First-principles data

Ag₃Sc (Pm3̄m) / r²SCAN / calculated density 8.24 g cm⁻³ / E_coh per atom 3.22 eV per atom / total DOS at the Fermi energy 0.68 per eV per atom
Fe6Co2C (I4/mmm) / r²SCAN / net magnetization 2.2 μB/atom
Li2TaSbO6 (R-3) / r2SCANh / average volume per atom 10 Å³/atom
AsF₃Mn₂Sr (I4̄m2) / r2SCAN, by a search for non-collinear orders / total magnetization from a noncollinear calculation 0.00 μB per formula unit
BaGeSi (P2₁3) / GGA-PBE / net magnetization 0.0 μB/atom
FeCoB (Fmmm) / GGA-PBE / largest atomic magnetic moment 1.90 μ_B / saturation magnetisation μ_0M_s 1.30 T / magnitude of the spin polarization at the Fermi level 20 % / E(lowest non-FM order) − E(FM) 68 meV per magnetic atom
BSCl (Amm2) / HSE06 / theoretical direct band gap 3.32 eV
LaCuGa3 (I4mm) / r²SCAN / net magnetization 0.0 μB/atom
beta-tellurium monoiodide / r2SCAN+rVV10 / average volume per atom 40 Å³/atom; vs expt.: volume = 37.97 Å³/atom (diffraction)
MoO₃Sm (Pnma) / r²SCAN / formation enthalpy -2.8 eV per atom
F₆KMoNb₂ (R3̄m) / r2SCAN+U / calculated density 4.53 g cm⁻³ / formation energy with respect to competing phases 624 meV/atom / total DOS at the Fermi energy 0.33 per eV per atom
CuKS₄Sc₂ (Cmcm) / HSEsol / theoretical band gap Eg 1.6 eV
Cs2TlICl4 (P4/mmm) / r²SCAN / average volume per atom 43 Å³/atom
Mn₉O₁₀ (P2), transition: Curie / r2SCAN+U linear response / linear-response Curie–Weiss temperature ΘCW -640 K
Li₇Na₃S₅ (Cm) / r2SCAN+rVV10 / calculated density 1.85 g cm⁻³ / formation energy with respect to competing phases 21 meV/atom / E_coh per atom 3.44 eV per atom
MnRb₂S₂ (Ibam) / r2SCAN+rVV10 / largest atomic magnetic moment 4.07 μ_B / saturation magnetisation μ_0M_s 0.00 T / E(lowest non-FM order) − E(FM) -186 meV per magnetic atom
BaCaO₆Zr₂ (Pmc2₁) / r²SCAN / net magnetization 0.0 μB/atom
EuNaS₂ (R3̄m) / GGA-PBEsol / Hubbard-I promotion energy of an f electron into empty conduction states 7.6 eV
CsFeF3 (Cm) / r²SCAN / average volume per atom 16 Å³/atom; vs expt.: CsFeF3 (P63/mmc): volume = 16.31 Å³/atom (diffraction)
GeSn₃Zr₅ (P6₃/mcm) / r²SCAN / formation enthalpy -0.8 eV per atom
MoF₄ (molybdenum tetrafluoride) (Fddd), spin polarization neglected / r2SCAN+rVV10 / formation enthalpy -2.4 eV per atom
alpha-NaAlO2 (R-3m) / AFQMC on cohesion (with the RPA's size correction) / atomisation energy per atom calculated with AFQMC 5.39 eV per atom / correlation fraction of the cohesive energy (E_coh^corr/E_coh) 32 %
Cu₃LuS₃ (Cmc2₁) / r²SCAN / formation enthalpy -0.9 eV per atom
BaAg2GeS4 (I-42m) / HSE06 / theoretical direct band gap 2.23 eV / calculated density 4.80 g cm⁻³ / formation energy with respect to competing phases -44 meV/atom; vs expt.: density = 4.93 g/cm³ (tetragonal, calculated from X-ray cell)